First-principles data

| compound | space group | system | method | remark | result | experiment |
|---|---|---|---|---|---|---|
| tetragonal Zr2CN | P4/mmm | 1 + 1 superlattice | DFT-PBEsol | - | near-Fermi-level density of states (DOS, window half-width ≈ 0.4 eV) 0.253 states/eV per atom; direction-averaged Drude plasma frequency 6.093 eV; bare in-plane plasma frequency ωp,ab 5.946 eV; ħω_p,c 6.376 eV; ρ0λ averaged over transport directions 11.30 10⁻¹⁶ Ω m²; product of resistivity and electron mean free path in the ab plane 11.72 10⁻¹⁶ Ω m² | - |
| Li | Im-3m | started as I-43d | DFT-PBE | - | near-Fermi-level density of states (DOS, window half-width ≈ 0.4 eV) 0.474 states/eV per atom; energy relative to the body-centred cubic (bcc) structure 0.00 meV per atom | - |
| tetragonal intermetallic Al2Mo | P4/mmm | - | DFT (LDA) | - | near-Fermi-level density of states (DOS, window half-width ≈ 0.4 eV) 0.449 states/eV per atom | - |
| tetragonal La2PTe | P4/mmm | - | DFT (LDA) | doubtful | near-Fermi-level density of states (DOS, window half-width ≈ 0.4 eV) 0.406 states/eV per atom | - |
| AlB2-type hafnium diboride | P6/mmm | - | DFT (LDA) | - | near-Fermi-level density of states (DOS, window half-width ≈ 0.4 eV) 0.087 states/eV per atom | - |
| cubic Zr3NbC4 (zirconium niobium carbide) | Pm-3m | - | DFT-PBEsol | - | near-Fermi-level density of states (DOS, window half-width ≈ 0.4 eV) 0.242 states/eV per atom; Voigt–Reuss–Hill shear modulus 189.6 GPa; Young's modulus E in the Hill approximation 456.3 GPa; frequency of the highest optical mode at Γ in the computed cell 568.0 cm-1; mixing energy relative to ZrC and NbC in the Fm-3m structure 3.114 meV per atom; Poisson's ratio νH in the Hill approximation 0.203 | - |
| rock-salt TiN | Fm-3m | - | LAK | - | near-Fermi-level density of states (DOS, window half-width ≈ 0.4 eV) 0.387 states/eV per atom | - |
| hexagonal titanium diboride | - | - | WC | - | near-Fermi-level density of states (DOS, window half-width ≈ 0.4 eV) 0.129 states/eV per atom | - |
| cubic intermetallic Ru3Pd | Pm-3m | - | rSCAN | - | near-Fermi-level density of states (DOS, window half-width ≈ 0.4 eV) 1.131 states/eV per atom | - |
| rock-salt zirconium carbide | Fm-3m | - | DFT-r2SCAN | - | near-Fermi-level density of states (DOS, window half-width ≈ 0.4 eV) 0.143 states/eV per atom; direction-averaged Drude plasma frequency 3.220 eV; ρ0λ averaged over transport directions 32.35 10⁻¹⁶ Ω m² | - |
| cubic Hf3NbC4 (hafnium niobium carbide) | Pm-3m | - | DFT-PBE | - | near-Fermi-level density of states (DOS, window half-width ≈ 0.4 eV) 0.214 states/eV per atom | - |
| gamma-molybdenum monocarbide | - | - | DFT-PBE | - | near-Fermi-level density of states (DOS, window half-width ≈ 0.4 eV) 0.225 states/eV per atom; direction-averaged Drude plasma frequency 4.314 eV; bare in-plane plasma frequency ωp,ab 4.470 eV; ħω_p,c 3.982 eV; ρ0λ averaged over transport directions 15.94 10⁻¹⁶ Ω m²; product of resistivity and electron mean free path in the ab plane 15.02 10⁻¹⁶ Ω m² | - |
| hexagonal titanium aluminide (TiAl) | P-6m2 | 1 + 1 superlattice | DFT (LDA) | - | near-Fermi-level density of states (DOS, window half-width ≈ 0.4 eV) 1.075 states/eV per atom; maximum atom-resolved spin moment 0.000 Bohr magnetons | - |
| HfTaC2 | P4/nmm | 2 + 2 superlattice | DFT-PBEsol | - | near-Fermi-level density of states (DOS, window half-width ≈ 0.4 eV) 0.247 states/eV per atom; Voigt–Reuss–Hill shear modulus 221.9 GPa; Young's modulus E in the Hill approximation 532.2 GPa; Poisson's ratio νH in the Hill approximation 0.199; isotropic aggregate VP 6.540 km/s; vt (polycrystal) 4.009 km/s | HfTaC2 (alloy, Fm-3m): Young's modulus = 559.3 GPa |
| Pt2TeS | Fmmm | - | DFT-PBEsol | doubtful | near-Fermi-level density of states (DOS, window half-width ≈ 0.4 eV) 0.223 states/eV per atom | - |
| cubic intermetallic KBa | Pm-3m | - | DFT-PBEsol | - | near-Fermi-level density of states (DOS, window half-width ≈ 0.4 eV) 1.470 states/eV per atom; Voigt–Reuss–Hill shear modulus 2.38 GPa; Young's modulus E in the Hill approximation 6.39 GPa; frequency of the highest optical mode at Γ in the computed cell 89.91 cm-1; mixing energy relative to K and Ba in the Im-3m structure 164.3 meV per atom; Poisson's ratio νH in the Hill approximation 0.341 | - |
| PdRh | P4/mmm | - | DFT-PBEsol | - | near-Fermi-level density of states (DOS, window half-width ≈ 0.4 eV) 1.667 states/eV per atom; Voigt–Reuss–Hill shear modulus 103.5 GPa; Young's modulus E in the Hill approximation 272.9 GPa; frequency of the highest optical mode at Γ in the computed cell 238.8 cm-1; mixing energy relative to Pd and Rh in the Fm-3m structure 108.8 meV per atom; Poisson's ratio νH in the Hill approximation 0.318 | - |
| cubic intermetallic MgCd3Ag4 | Im-3m | - | DFT-PBEsol | - | near-Fermi-level density of states (DOS, window half-width ≈ 0.4 eV) 0.251 states/eV per atom; frequency of the highest optical mode at Γ in the computed cell 220.3 cm-1; mixing energy relative to MgAg and CdAg in the Pm-3m structure -6.473 meV per atom | - |
| L12 lanthanum tristannide | - | - | DFT-PBEsol | doubtful | near-Fermi-level density of states (DOS, window half-width ≈ 0.4 eV) 0.538 states/eV per atom | - |
| cubic intermetallic InW3 | Fm-3m | - | DFT-PBEsol | - | near-Fermi-level density of states (DOS, window half-width ≈ 0.4 eV) 0.804 states/eV per atom; Voigt–Reuss–Hill shear modulus 48.51 GPa; Young's modulus E in the Hill approximation 136.7 GPa; frequency of the highest optical mode at Γ in the computed cell 202.7 cm-1; Poisson's ratio νH in the Hill approximation 0.409 | - |
| rhombohedral Lu2ZrB6 (lutetium zirconium boride) | R-3m | - | DFT-PBE | - | near-Fermi-level density of states (DOS, window half-width ≈ 0.4 eV) 0.250 states/eV per atom; mixing energy relative to LuB2 and ZrB2 in the P6/mmm structure 1.058 meV per atom | - |
| tetragonal intermetallic Ru2TiAl | P4/mmm | - | SCAN | - | near-Fermi-level density of states (DOS, window half-width ≈ 0.4 eV) 0.556 states/eV per atom | - |
| tetragonal intermetallic AgPb | P4/mmm | - | PW91 | - | near-Fermi-level density of states (DOS, window half-width ≈ 0.4 eV) 0.366 states/eV per atom | - |
| ScAlRh2 | P4/mmm | - | DFT (LDA) | - | near-Fermi-level density of states (DOS, window half-width ≈ 0.4 eV) 0.214 states/eV per atom | - |